Experimentally, MnSb (P63/mmc) has an ordered moment of 3.3 μB (powder, for Mn, 293 K, form factor extrapolated to H = 0, neutron diffraction).
Task: estimate the DFT (PBE) result for MnSb (space group No. 194).
Answer: density of states within about 0.4 eV of the Fermi level 0.625 states/eV per atom, spin polarisation near the Fermi level -17.17 % and largest spin moment on one atom 3.429 μB

Task: estimate the DFT (PBE) result for ordered Sn0.125Si0.875 (space group No. 25).
Answer: lattice constant a 3.960 Å, lattice constant b 7.934 Å and lattice constant c 5.620 Å

Experiment gives bulk WP2 (Cmc21) a band gap of 0 eV (a metal, no gap).
Task: estimate the DFT (PBE) result for an α-WP2(1 1 0) slab (5.8 Å slab).
Answer: computed band gap 0.00 eV

Task: estimate the vdW-DF result for a sheet of WMoS2Se2 (space group Cm) (2 layers) (remark: doubtful).
Answer: ionization potential 5.31 eV

Task: estimate the DFT (r2SCAN) result for BaSrTiPbO6 (space group No. 25).
Answer: energy of formation -2.64 eV per atom

Task: estimate the MACE-MPA-0+D3(BJ) (machine-learned potential) result for an YSc2N3(0 1 0) slab (space group No. 71) (9.3 Å slab).
Answer: surface energy 1.68 J/m²

Q: What does DFT (r2SCAN) give for the Co_Ti defect in NaTiO2 (space group No. 160) (site fraction 1/7)?
A: The lattice constant a is 2.979 Å, the lattice constant c is 16.66 Å, the mean distance from the doped site to its 6 nearest neighbours is 2.189 Å and the change in volume per atom is 0.843 %.

Q: What does DFT (PBEsol) give for the neutral V_H defect in KH2N (space group No. 11) (32 atoms/cell)?
A: The net spin moment of the cell is 1 μB and the largest spin moment on one atom is 0.850 μB.

Q: What does DFT (LDA) give for a (100)-oriented film of IrPtSi2 (~7 Å thick, indexed on the ordered crystal's axes, outermost Ir replaced by Ru)?
A: The density of states within about 0.2 eV of the Fermi level is 0.523 states/eV per atom.

Task: estimate the PBE+D3(BJ) result for the I_Te defect (site 2 of 3) in ordered WSe1.25Te0.75 (space group No. 156) (site fraction 1/9) (remark: doubtful).
Answer: mean distance from the doped site to its 3 nearest neighbours 2.783 Å

Task: estimate the rVV10 result for a 2D form of HfSn3S8 (space group No. 164) (3-layer-thick film).
Answer: cleavage energy 0.38 J/m²

Q: What does AM05 give for Mo3CoB3 (space group Cmcm) (remark: doubtful: it includes the strain energy of another functional's geometry)?
A: The energy of formation is -0.60 eV per atom.

Q: What does HSE06@PBE give for the Li_Na defect in NaGaS2 (space group No. 122) (site fraction 1/8)?
A: The computed widest gap near the Fermi level is 3.672 eV and the computed gap between filled and empty levels is 3.672 eV.

Task: estimate the DFT (LDA) result for the (110) surface of Re2AlB2 (space group Cmmm) (5.8 Å film).
Answer: mean distance to the nearest neighbour 2.027 Å, distance between the film's outermost nuclei 4.570 Å and shortest distance between two atoms 1.698 Å

Q: What does DFT (LDA) give for an ordered Mg0.5Zn0.5O(11-20) slab (space group No. 156) (4.9 Å slab) (remark: doubtful: it includes the strain energy of another functional's geometry)?
A: The surface energy is 1.41 J/m².

Q: What does DFT (PBEsol) give for VAlO3 (space group No. 148)?
A: The energy of formation is -2.67 eV per atom.

Q: What does PBE+D3(BJ) give for Al3Ge (space group No. 194)?
A: The energy of formation is 0.10 eV per atom.

Task: estimate the DFT (PBE) result for ordered Cs0.5Rb0.5ZnBr3 (space group No. 187).
Answer: energy of formation -1.32 eV per atom

Q: What does DFT (PBE) give for an ordered Sc0.4In0.2Al0.4N(1 1 0) slab (space group No. 12) (8.8 Å slab)?
A: The surface energy is 1.86 J/m².

Q: What does DFT (PBE) give for Ru3Ni2Si10 (space group Immm)?
A: The computed band gap is 0.00 eV.

Q: What does DFT (PBEsol) give for Se substituting for As in Mg2AsH (space group P4/mmm) (1 in 8)?
A: The substitution energy is -0.89 eV.

Q: What does HSEsol give for a Ga3As2Sb(11-20) slab (space group No. 156) (8.3 Å slab)?
A: The ionization potential is 5.26 eV.

Task: estimate the DFT (LDA) result for the P_S defect (site 2 of 2) in ordered PbS0.8Se0.2 (space group No. 71) (doped with 25% phosphorus).
Answer: computed gap between filled and empty levels 0.000 eV

As measured, undoped AlN (2H, P63mc) has a band gap of 6.2 eV (300 K).
Q: What does hybrid DFT (HSE06) give for the neutral V_Al defect in AlN (space group No. 166) (32-atom supercell at +0.8% (111) epitaxial strain) (remark: doubtful: the moment doesn't fit the electron count, so bands are partly filled on this k-mesh)?
A: The computed widest gap near the Fermi level is 5.341 eV, the computed gap between filled and empty levels is 0.000 eV, the net spin moment of the cell is 0.746 μB and the largest spin moment on one atom is 0.063 μB.